formula & space group & case & method & remark & result & expt. \\
\hline
Al2 Ga1 O6 Sc1 & R3, no. 146 & +1.5% equibiaxial strain in (0001) & DFT (PBE) & - & min. optical phonon freq. at Γ (imag. as negative) 177.6 cm^-1 & - \\
Al3 Cu1 Ni1 Ru3 & Amm2, no. 38 & - & MACE-MPA-0 (machine-learned potential) & - & modulus of rigidity (Hill average) 95.49 GPa; polycrystalline Young's modulus (Hill) 243.5 GPa; Hill-averaged Poisson ratio 0.275; polycrystalline longitudinal sound velocity 6.202 km s⁻¹; polycrystalline transverse sound velocity 3.454 km s⁻¹; θ_D from elastic constants 485.4 K & - \\
Mn1 O6 Pb2 Ti1 & Fm-3m, no. 225 & - & TPSS & not the ground state & total magnetic moment per atom 0.30 μB per atom & - \\
La3 N3 O4 Ti2 & I-4m2, no. 119 & -1.5% equibiaxial strain in (001) & DFT (PBEsol) & - & volume per atom 12.8 A^3/atom & - \\
Cu2 Pd1 Zr1 & P4/mmm, no. 123 & - & DFT-LDA & - & calculated bandgap energy 0.00 eV & - \\
N3 Sc2 Y1 & P-3m1, no. 164 & -1.6% equibiaxial strain in (0001) & MACE-MPA-0+D3(BJ) (machine-learned potential) & without LO-TO splitting & ω_max(Γ) 663 cm^-1 & - \\
As1 Mn1 Zr4 & P4/mcc, no. 124 & - & DFT (PBE) & - & volume per atom 19.8 A^3/atom & - \\
Ca1 Cd1 Co4 O8 & F-43m, no. 216 & -1% equibiaxial strain in (001) & DFT (PBE) & - & volume per atom 10.8 A^3/atom & - \\
strontium monoselenide & Fm-3m, no. 225 & - & PET-OMat-S (machine-learned potential) & - & volume per atom 31.3 A^3/atom & volume 30.23 Å³/atom (diffraction) \\
Ge1 Pb1 & F-43m, no. 216 & - & DFT (PBE) & - & bulk modulus B_0 36 GPa & - \\
trisodium bismuthide & Fm-3m, no. 225 & - & DFT (PBEsol) & - & volume per atom 27.4 A^3/atom & - \\
NbZrSi2O8 & I-4m2 & - & MACE-MPA-0 (machine-learned potential) & without LO-TO splitting & ω_max(Γ) 960 cm^-1 & - \\